## K3NbO8 (I-42m, no. 121), under biaxial strain of -2% in the (110) plane
PBEsol results
εzz (z normal to the (110) plane): 1.713 %

## MoPt2-type VPt2
r2SCAN results
length of lattice vector a: 2.725 Å
b: 3.794 Å
lattice parameter c: 8.382 Å
calculated density: 16.91 g/cc
mean nearest-neighbour distance: 2.690 Å
minimum first-shell distance around V: 2.695 Å
measured: a = 2.724, b = 8.302 Å (X-ray powder diffraction, on the paper's own axes)

## ordered Ga1.5Al0.5O3 (Cm, no. 8), uniaxial [010] strain of +1%
PBEsol results
me*: 0.27 m_e

## SrZrO3 (P4mm), at 5 GPa
MACE-MPA-0 (machine-learned potential) results
volume: 14 Å³/atom
measured: SrZrO3 (Pnma) at ambient pressure: volume = 13.79 Å³/atom (diffraction)

## InHF2 (P4/mmm, no. 123)
PBE results
formation energy per atom: -1.6 eV per atom

## Mg2ZnO3 (I4/mmm, no. 139), under biaxial strain of +0.8% in the (001) plane
PBE0@PBE results
calculated band gap Eg: 5.0 eV

## rock-salt RbCl (Fm-3m), at 0.5 GPa
PBE results
volume: 36 Å³/atom
measured: RbCl (Fm-3m) at ambient pressure: volume = 35.60 Å³/atom (diffraction)

## Pb3ZrSn2O9 (Cmmm, no. 65)
r2SCAN+rVV10 results
remark: doubtful
harmonic mean of the directional hole effective masses: 0.612 m_e

## WZ indium monophosphide
HSE06@PBE results
calculated band gap Eg: 1.4 eV
measured: InP (P63mc): band gap = 1.42 eV (nanostructure, 300 K, photoluminescence)

## ordered NaCl0.6I0.4 (C2/m, no. 12), under biaxial strain of +1% in the (001) plane
PBE results
volume: 28 Å³/atom

## ordered MoSe1.5Te0.5, 2D sheet
PBE results
formation energy per atom: -0.6 eV per atom

## ordered Ba0.5Ca0.5Hf0.5Ti0.5O3 (F-43m, no. 216)
RPBE results
remark: without LO-TO splitting
highest-frequency Γ mode without LO–TO splitting: 782 cm⁻¹

## In3Cu5O4 (Cm, no. 8), under biaxial strain of -2% in the (010) plane
SevenNet-0 (machine-learned potential) results
volume: 16 Å³/atom

## ordered NbS1.5Te0.5 (P3m1, no. 156)
PBE+D3(BJ) results
density of states within about 0.2 eV of the Fermi energy: 0.963 states/eV per atom

## W2MoReS8 (P-6m2, no. 187), shear strain of +1.5% between the [1-100] and [0001] directions
r2SCAN results
density of states within about 0.4 eV of the Fermi energy: 0.205 states/eV per atom
spin polarization P close to the Fermi level: 45.72 %
maximum local spin moment: 0.727 μ_B

## SnSi5C6 (Pm), +1.5% biaxial strain in the (001) plane, other dimensions held
GFN1-xTB (tight binding) results
calculated direct band gap: 1.912 eV

## Hf2ZrGeO8 (Pmm2)
HSEsol results
calculated direct band gap: 2.152 eV

## ordered Hf0.5Zr0.5O2 (P21/c, no. 14), shear strain of +2.25% between the [001] and [010] directions
HSE06@PBE results
calculated band gap Eg: 5.7 eV

## ordered SrHf0.5Zr0.5O3 (P4/mmm, no. 123), pressure: 5 GPa
PBEsol results
change in cell volume: -2.728 %

## B2 CoFe (Pm-3m, no. 221)
WC results
density of states within about 0.2 eV of the Fermi energy: 0.760 states/eV per atom
mean Fermi speed: 3.743 10⁵ m/s
spin polarization P close to the Fermi level: -58.81 %
maximum local spin moment: 2.724 μ_B
measured: ordered moment = 2.9 μB (for Fe)

## β-moly disilicide (P6222, no. 180)
r2SCAN results
lowest optical-branch frequency at the BZ center (negative for an imaginary mode): 199.3 cm⁻¹

## C15 HfW2
PBEsol results
remark: without LO-TO splitting
highest-frequency Γ mode without LO–TO splitting: 274 cm⁻¹

## diamond-cubic germanium
GFN1-xTB (tight binding) results
remark: without LO-TO splitting
highest-frequency Γ mode without LO–TO splitting: 228 cm⁻¹
measured: highest zone-centre phonon = 300.6 cm⁻¹ (diamond, Raman)

## Ga2SeTe2 (R-3m, no. 166)
PBE+D3(BJ) results
density of states within about 0.2 eV of the Fermi energy: 0.389 states/eV per atom

## Zr2Al (I4/mcm), +1.6% biaxial strain in the (001) plane, other dimensions held
PET-OMat-S (machine-learned potential) results
strain energy: 6.228 meV/atom
half-trace of the in-plane stress tensor (compression negative): 2.896 GPa

## Ru3Co (P-6m2, no. 187), under biaxial strain of +2% in the (0001) plane
PBEsol results
remark: doubtful
density of states within about 0.2 eV of the Fermi energy: 1.255 states/eV per atom
mean Fermi speed: 3.445 10⁵ m/s
strain energy: 21.25 meV/atom
half-trace of the in-plane stress tensor (compression negative): 12.86 GPa

## ordered Hf0.5Ti0.5B (Pmc21, no. 26)
PBE results
volume: 12 Å³/atom

## Ti2W2CoCu3 (I4mm)
PBE results
volume: 14 Å³/atom

## Co2FeCd (Fm-3m, no. 225)
SevenNet-0 (machine-learned potential) results
Voigt–Reuss–Hill shear modulus: 40.89 GPa
Hill Young's modulus EH: 113.8 GPa
elastic stiffness coefficient c11: 204.2 GPa
elastic stiffness coefficient c12: 158.8 GPa
elastic stiffness coefficient c44: 60.66 GPa
polycrystalline Poisson's ratio ν (Hill average): 0.391

## ordered In0.5Al0.5Sb (P-4m2, no. 115), under biaxial strain of -1.5% in the (001) plane
PET-MAD-S 1.6 (machine-learned potential) results
strain energy: 2.888 meV/atom
half-trace of the in-plane stress tensor (compression negative): -0.969 GPa

## ordered Ge0.75Si0.25 (C2/m, no. 12)
GFN1-xTB (tight binding) results
remark: without LO-TO splitting
highest-frequency Γ mode without LO–TO splitting: 423 cm⁻¹

## La2GeSiO7 (Cm, no. 8)
r2SCAN results
volume: 15 Å³/atom